First-principles data

- PtNi₃ (space group No. 65): DFT-LDA computed energy gap 0.00 eV
- SnGeS2 (space group Pmn21), at 8 GPa: DFT-LDA computed energy gap 0.00 eV
- Ga₂Al₂GeO₈ (space group No. 12), +1% [010] uniaxial strain, lateral dimensions fixed: HSE06@PBE computed energy gap 4.76 eV
- NaAgLu₂O₄ (space group No. 119): HSE06@PBE computed energy gap 1.95 eV
- ordered Ga₁.₅Al₀.₅O₃ (space group No. 148): mBJ computed energy gap 5.35 eV; vs measured: Ga1.5Al0.5O3 (alloy, monoclinic beta, C2/m): band gap 5.15 eV (film, XPS energy loss onset)
- Mg₃ZnS₃Se (space group No. 25), (001) in-plane biaxial strain of -1%: HSE06@PBE computed energy gap 3.61 eV
- SnPbSi₂Ge₄ (space group No. 82), (001) in-plane biaxial strain of +1%: DFT-LDA (remark: doubtful: the gap is so narrow that the bands may be crossed or inverted) computed energy gap 0.06 eV
- ordered CsCl₀.₅Br₀.₅ (space group No. 123), (001) in-plane biaxial strain of +2.4%: HSE06 hybrid DFT computed energy gap 5.79 eV